Crystal, Symmetry, System, Functional, Remark, Result, measured
NaN, Pnma, -, r²SCAN, -, elastic shear modulus 26.8 GPa; elastic modulus (E) 66.5 GPa, -
ErNbRu2, Fm-3m, (311) surface, r²SCAN, -, specific surface energy 2.31 J m⁻², -
Mo1 O4 Pb1, "I4_1/amd, #141", -, r²SCAN, -, B0 70 GPa, Mo1 O4 Pb1 (I41/a): bulk modulus = 72 GPa
Al2 Ge4 O9, "R3, #146", -, G₀W₀@r2SCAN (with r2SCAN's spin-orbit coupling added), -, "calculated G0W0+SOC direct band gap 5.66 eV; calculated direct QP gap minus fundamental QP gap (G_0W_0, SOC included) 0.00 eV", -
Cd3ZnSe4, P-43m, -, r2SCAN+rVV10, -, B0 57 GPa, -
Te3 Zr1, "Cmcm, #63", -, "r2SCAN+D4, for the best-conducting or the mean polarisation", above a zero of ε1 at 1.36 eV that is too damped to count, energy ħω_pl of the lowest plasma resonance (highest-conductivity or mean polarisation) 17.15 eV, -
B1 Sn1 Ti2, "P6_3/mmc, #194", spin-orbit: if heavy, "Ziman's formula (on r2SCAN's electron-phonon coupling, with PBEsol's spin-orbit correction)", -, "temperature coefficient of the phonon-limited resistivity at 300 K (r2SCAN, with any spin-orbit correction) 0.415 % per K", -
Mo1 O9 Sr3 V2, "P4/mmm, #123", -, "r2SCAN, from the optical spectrum", -, "ωp,intra 3.51 eV", -
As2 Be1, "C2/c, #15", -, r²SCAN, -, magnetic moment per atom 0.00 μ_B/atom, -
Sr7Ru3O13, P4/mmm, "double counting: following, bands: pbesol, kelvin: 600, wavelength: 633", "PBEsol+DMFT at 600 K with no U on the anions, paramagnetic, from the conductivity under 0.5 eV", -, "ħω_p (DMFT, σ(ω) integrated from 0 to 0.5 eV) 2.61 eV", -
Ba1 O4 S1, "Pnma, #62", -, r²SCAN, -, mean atomic volume 14.5 Å³/atom, volume = 14.45 Å³/atom (diffraction)
Cu1 Ge1 Ru4 V1 W1, "P4/mmm, #123", -, r²SCAN, -, mean atomic volume 13.6 Å³/atom, -